DFT results

Formula & Space group & Theory & Volume [Å3/atom] & measured \\
\hline
monoclinic La$_2$In$_3$Ge$_2$ & #12 & DFT-r2SCAN & 26 & - \\
rhombohedral KTiS$_2$ & #160 & DFT-r2SCAN & 21 & - \\
quadruple perovskite DyCu3Fe4O12 & Im-3 & r2SCAN+U & 10 & volume = 9.78 Å³/atom (300 K, diffraction) \\
hexagonal Zr$_6$RhSe$_2$ & #189 & DFT-r2SCAN & 20 & - \\
CaY2Si6 & P6/mmm & DFT-r2SCAN & 19 & - \\
2H-BaMnO$_3$ & #194 & r2SCAN+U & 14 & volume = 13.54 Å³/atom (diffraction) \\
monoclinic Ba$_2$AgCo$_3$F$_{12}$ & #12 & r2SCAN+U & 14 & - \\
tetragonal NiRhIr$_2$ & #119 & DFT-r2SCAN & 13 & - \\